Calculated properties

Sc2SiSe (space group Cmcm)
functional: r2SCAN
density: 4.26 g/cm³
energy above competing phases: 4 meV/atom
cohesive energy: 5.18 eV/atom
states at Fermi level: 0.45 per eV per atom

CuCd2GaTe4 (space group I-4)
functional: DD-r2SCANH with spin-orbit coupling
excess of the least direct gap over the band gap by DD-r2SCANH: 0.00 eV

AgCd2GaO4 (space group I-42m)
functional: r2SCAN
volume: 14.8 Å³/atom

Lu3AlO6 (space group R-3)
functional: DD-r2SCANH with spin-orbit coupling
calculated band gap: 7.39 eV

BaTiSi3O9 (space group P-6c2)
functional: r2SCAN
bulk modulus: 120 GPa
measured: bulk modulus = 117.9 GPa (benitoite, low-pressure hexagonal, single crystal, single-crystal X-ray diffraction compression)

BaSr2Y6O12 (space group P-6)
functional: r2SCAN
bulk modulus: 122 GPa

beta-Cu2V2O7 (space group C2/c)
functional: r2SCAN+U
magnetic moment: 0.00 μB/atom

La2SnO2 (space group I4/mmm)
functional: r2SCAN, from the optical spectrum
plasma energy of the free electrons: 4.04 eV

YMgIn (space group P-62m)
functional: r2SCAN
formation energy: -0.53 eV/atom

Ba2CoO3 (space group Immm)
functional: r2SCAN+rVV10
density: 6.17 g/cm³
energy above competing phases: 31 meV/atom
cohesive energy: 5.30 eV/atom

Ti3Ru4Si(01-18) (space group R-3m)
functional: r2SCAN
work function: 4.53 eV

ScZnIn (space group P-62m), spin-orbit: if heavy
functional: r2SCAN
resistivity at 300 K of a square wire 8 nm wide in r2SCAN, with any correction for spin-orbit coupling: 27.9 μΩ cm

In3AlAs4 (space group P-43m)
functional: Meep, on r2SCAN+rVV10 with the gap of HSE06
wire-grid extinction ratio at 193 nm: 20.1 dB
wire-grid transmittance at 193 nm: 34 %

Ag2SiS3(10-1) (space group P21/c)
functional: r2SCAN
remark: perhaps lowered by a distortion
surface energy: 0.30 J/m2

chernovite (YAsO4)
functional: strained cells' stresses (r2SCAN)
longitudinal modulus, as AMSET was given it: 217 GPa

Ti3W2MoB4 (space group Amm2), spin-orbit: if heavy
functional: Ziman's formula (on r2SCAN's electron-phonon coupling, with PBEsol's spin-orbit correction)
rise of the phonon-limited resistivity with temperature at 300 K: 0.454 % per K

Ba3Lu4O9 (space group R32)
functional: r2SCAN0, of the electrons alone, at long wavelengths
birefringence: 0.030
refractive index: 1.903

Sr3MgSi8 (space group R32), (0001) surface
functional: r2SCAN
surface energy: 0.79 J/m2

ScZr2In (space group P4/mmm)
functional: r2SCAN
calculated band gap: 0.00 eV

Ca3Al3NbSi2O14 (space group P321), element: Ca
functional: r2SCAN, harmonic
lowest optical phonon at Γ (negative if imaginary) by r2SCAN: 72 cm⁻¹
lowest phonon among the waves that double the cell (negative if imaginary) by r2SCAN: 63 cm⁻¹
most imaginary phonon (negative, or 0 if there is none) by r2SCAN: 0 cm⁻¹
top of the phonon spectrum by r2SCAN: 1053 cm⁻¹
mean phonon frequency by r2SCAN: 443 cm⁻¹
ratio of the lowest phonon gap's upper edge to its lower (1 if there is no gap) by r2SCAN: 1.05

BaCu(AsO4)F (space group P212121), temperature: 300, mass of: As, mass: 31.0
functional: Boltzmann equation in r2SCAN+U, with As's mass set to 31
remark: without scattering by spins
lattice thermal conductivity along b at 300 K by the Boltzmann equation in r2SCAN+U, with one element's mass changed: 1.56 W/(m K)
lattice thermal conductivity along c at 300 K by the Boltzmann equation in r2SCAN+U, with one element's mass changed: 1.52 W/(m K)

La2Ni4ZnSi3 (space group P4mm)
functional: r2SCAN
volume: 16.6 Å³/atom

NiTiF6(0001) (space group R-3)
functional: r2SCAN+U
surface energy: 0.46 J/m2

La4P3Se (space group Cmmm)
functional: anisotropic Eliashberg theory in r2SCAN
superconducting temperature by anisotropic Eliashberg theory in r2SCAN, with any correction for spin-orbit coupling: 0.0 K

ScNb4C4(101) (space group C2/m)
functional: r2SCAN
work function: 3.96 eV

La3RhSn (space group Pnma)
functional: r2SCAN
density: 6.90 g/cm³
energy above competing phases: 4 meV/atom
cohesive energy: 4.91 eV/atom
states at Fermi level: 0.74 per eV per atom

CaPo (space group Fm-3m)
functional: r2SCAN
volume: 35.0 Å³/atom

Ti2VMo2 (space group R-3m)
functional: r2SCAN+rVV10, for the best-conducting or the mean polarisation
remark: above a zero of ε1 at 3.19 eV that is too damped to count
energy of the lowest plasmon for the best-conducting or the mean polarisation: 10.66 eV

TlSbP2S6 (space group P21)
functional: a photodiode's simulation (drift-diffusion, with HSE06's gap and AMSET on r2SCAN's bands)
photodiode bandwidth: 0.30 GHz
bandwidth-efficiency product: 0.30 GHz
saturation current density: 34.1 A/cm²
quantum efficiency at 355 nm: 100 %

In2AsP(111) (space group P-4m2)
functional: r2SCAN
surface energy: 0.83 J/m2

Ag2CdGeSe4 (space group Pna21)
functional: HSE06
volume: 26.8 Å³/atom

BiSb (space group R3m), temperature: 300
functional: HSE06+D3
remark: without scattering by electrons, k-mesh untested
lattice thermal conductivity in its best direction at 300 K by the Boltzmann equation in HSE06: 7.89 W/(m K)
mean lattice thermal conductivity with one isotope of each element at 300 K by the Boltzmann equation in HSE06: 7.34 W/(m K)
lattice thermal conductivity along a at 300 K by the Boltzmann equation in HSE06: 7.89 W/(m K)
lattice thermal conductivity along b at 300 K by the Boltzmann equation in HSE06: 7.89 W/(m K)
lattice thermal conductivity along c at 300 K by the Boltzmann equation in HSE06: 6.18 W/(m K)